{"compound": "CaMgLa2Ga8", "space_group": "P-4m2, #115", "system": "1/1 superlattice", "method": "r2SCAN+SOC", "E_f [eV/atom]": -0.43}
{"compound": "SrPb2", "space_group": "P-3m1, #164", "method": "DFT (PBEsol)", "E_f [eV/atom]": -0.41}
{"compound": "ordered InAs0.5P0.5", "space_group": "P4/mmm, #123", "system": "3/3 superlattice", "method": "DFT (r2SCAN)", "E_f [eV/atom]": -0.11}
{"compound": "LN-type zinc metatitanate", "experiment": "ZnTiO3 (R-3): formation enthalpy = -309.1 kcal/mol, or -2.681 eV/atom (298 K)", "method": "DFT (r2SCAN)", "E_f [eV/atom]": -2.67}
{"compound": "TiGaRuIr", "space_group": "F-43m, #216", "system": "1/1 superlattice", "method": "vdW-DF2", "remark": "doubtful: it includes the strain energy of another functional's geometry", "E_f [eV/atom]": -0.60}
{"compound": "PdPt2NiGe2", "space_group": "P3m1, #156", "method": "DFT (PBEsol)", "E_f [eV/atom]": -0.39}
{"compound": "Ta2WMn", "space_group": "P4/mmm", "method": "mBEEF", "remark": "doubtful: it includes the strain energy of another functional's geometry", "E_f [eV/atom]": -0.06}
{"compound": "titanium nitride", "space_group": "P-62m, #189", "experiment": "TiN (Fm-3m): formation enthalpy = -338.1 kJ/mol (298 K)", "method": "RPA@r2SCAN", "E_f [eV/atom]": -1.33}
{"compound": "Li2LaBiSe4", "space_group": "P2/m, #10", "method": "DFT (r2SCAN)", "E_f [eV/atom]": -1.40}
{"compound": "Ti2GaC MAX phase", "space_group": "P63/mmc", "method": "SevenNet-0 (machine-learned potential)", "E_f [eV/atom]": -0.85}
{"compound": "Mg2Y3Zn", "space_group": "P-3m1", "method": "WC", "remark": "doubtful: it includes the strain energy of another functional's geometry", "E_f [eV/atom]": -0.15}
{"compound": "LiMgIr4Sn4", "space_group": "Pmm2, #25", "system": "1/1 superlattice", "method": "hybrid DFT (HSE06)", "remark": "doubtful: it includes the strain energy of another functional's geometry", "E_f [eV/atom]": -0.42}
{"compound": "tantalum diarsenide", "space_group": "C2/m, #12", "method": "DFT (r2SCAN)", "E_f [eV/atom]": -0.54}
{"compound": "MnFeCo2Ge2", "space_group": "Pmc21, #26", "system": "1/1 superlattice", "method": "DFT (LDA)", "remark": "doubtful: it includes the strain energy of another functional's geometry", "E_f [eV/atom]": -0.11}
{"compound": "TaVIr2", "space_group": "P4/mmm, #123", "system": "1/1 superlattice", "method": "vdW-DF-C09", "remark": "doubtful: it includes the strain energy of another functional's geometry", "E_f [eV/atom]": -0.57}
{"compound": "CaMgZn2O2S2", "space_group": "P3m1", "system": "2 + 2 superlattice", "method": "SevenNet-0 (machine-learned potential)", "E_f [eV/atom]": -1.69}
{"compound": "LiIr2Si", "space_group": "Fm-3m, #225", "method": "hybrid DFT (HSE06)", "E_f [eV/atom]": -0.85}
{"compound": "NaCuZrS3", "space_group": "Cmcm, #63", "method": "PET-OMAD-S (machine-learned potential)", "E_f [eV/atom]": -1.27}
{"compound": "CsGdSe2", "space_group": "R-3m", "method": "DFT (PBEsol)", "E_f [eV/atom]": -1.75}
{"compound": "Mn3Fe3Co2", "space_group": "Pmm2, #25", "system": "1/1 superlattice", "method": "PET-OMat-S (machine-learned potential)", "E_f [eV/atom]": 0.00}
{"compound": "Co2CuPtNi2Si6", "space_group": "Pm, #6", "system": "1/1 superlattice", "method": "MS2", "remark": "doubtful: it includes the strain energy of another functional's geometry", "E_f [eV/atom]": -0.16}
{"compound": "HfTiI5Br", "space_group": "Amm2, #38", "system": "2/2 superlattice", "method": "r2SCAN+D3(BJ)", "remark": "doubtful: it includes the strain energy of another functional's geometry", "E_f [eV/atom]": -1.34}
{"compound": "BaSrZn4Bi4", "space_group": "Pmmn, #59", "system": "2/2 superlattice", "method": "DFT (r2SCAN)", "E_f [eV/atom]": -0.40}
{"compound": "MnNiS2", "space_group": "P-4m2", "method": "r2SCAN+rVV10", "E_f [eV/atom]": -0.51}
{"compound": "α-manganese selenide", "experiment": "formation enthalpy = -177.9 kJ/mol (α, 298 K)", "method": "AM05", "remark": "not the ground state", "E_f [eV/atom]": -0.12}
{"compound": "BaSrCd2Sb4", "space_group": "P4/nmm, #129", "system": "2/2 superlattice", "method": "DFT (PBEsol)", "E_f [eV/atom]": -0.61}
{"compound": "Fe2CuCo2NiCd2", "space_group": "P-4m2, #115", "method": "DFT (PBEsol)", "E_f [eV/atom]": 0.23}
{"compound": "IrCd4", "space_group": "Ccce", "method": "PET-OMat-S (machine-learned potential)", "E_f [eV/atom]": 0.15}
{"compound": "ordered Mo0.5W0.5B2", "space_group": "R3m, #160", "system": "1/1 superlattice", "method": "DFT (r2SCAN)", "E_f [eV/atom]": -0.39}
{"compound": "Cr4Ga", "space_group": "I4/m", "method": "AM05", "remark": "doubtful: it includes the strain energy of another functional's geometry", "E_f [eV/atom]": -0.01}
{"compound": "Ta3Te", "space_group": "Pm-3n", "method": "N12", "E_f [eV/atom]": -0.04}
{"compound": "HfZrTi2Te8", "space_group": "P2/m", "system": "1 + 1 superlattice", "method": "r2SCAN-L", "remark": "doubtful: it includes the strain energy of another functional's geometry", "E_f [eV/atom]": -0.88}